DFT results

Task: estimate the DFT (PBEsol) result for hexagonal Ag1 Co1 Nb1 (P63/mmc, hexagonal).
Answer: total magnetic moment per atom 0.4 μB/atom

Task: estimate the SCAN+rVV10 result for Ti3Al2 (R-3m).
Answer: mean atomic volume 16 A^3/atom

Q: What does SevenNet-0 (machine-learned potential) give for rhombohedral Co1 Ru1 Si3 V1 (R3m, rhombohedral) (+1% isotropic strain within the (0001) plane)?
A: The minimum optical phonon frequency ω_min at the Γ point (imaginary modes negative) is 50.83 cm^-1.

Q: What does HSE06 hybrid DFT give for tetragonal zinc aluminum selenide (P-42m, tetragonal) (remark: doubtful: it includes the strain energy of another functional's geometry)?
A: The E_f is -1.0 eV/atom.

Q: What does r2SCAN meta-GGA give for GaPbIO6 (P312)?
A: The unit-cell edge length a is 5.154 Å, the length of lattice vector c is 5.437 Å, the theoretical density is 6.637 g/cm³ and the ⟨d_NN⟩ is 1.975 Å.

Task: estimate the r²SCAN+SOC result for monoclinic Al1 Ir1 Li2 O4 (P2/m, monoclinic) (+2% isotropic strain within the (100) plane).
Answer: mean atomic volume 9 A^3/atom

Task: estimate the DFT-LDA result for tetragonal Al1 Mo4 Ru3 (P4/mmm, tetragonal).
Answer: density of states within about 0.2 eV of the Fermi energy 0.876 states/eV per atom

Q: What does HSE06 hybrid DFT give for tetragonal ordered In0.75Ga0.25As (P-4m2, tetragonal) (-0.75% isotropic strain within the (110) plane)?
A: The theoretical VBM–CBM gap is 0.6 eV.
In experiments on unstrained In0.75Ga0.25As (alloy, F-43m), the band gap is 0.57 eV (13 K, photoluminescence).

Task: estimate the BEEF-vdW result for orthorhombic B8 Ca1 Mg1 Nb2 (Immm, orthorhombic).
Answer: theoretical VBM–CBM gap 0.0 eV

Task: estimate the r2SCAN meta-GGA result for orthorhombic silicon carbide (Imm2, orthorhombic) (+3% isotropic strain within the (001) plane) (remark: without LO-TO splitting).
Answer: highest Γ-point phonon frequency 805 cm^-1
Measurements on unstrained SiC (3C (zinc blende), F-43m) find a highest zone-centre phonon of 797.5 cm⁻¹ (292 K, FTIR reflectance).

Task: estimate the r2SCAN meta-GGA result for trigonal C3 Nb1 Si2 (P3m1, trigonal).
Answer: theoretical VBM–CBM gap 0.0 eV

Task: estimate the r²SCAN+D3(BJ) result for monoclinic Cd1 Na1 O2 Rb1 (C2/m, monoclinic).
Answer: one-third of the trace of the high-frequency dielectric tensor 3.552 and long-wavelength refractive index n_∞ averaged over polarisation directions 1.885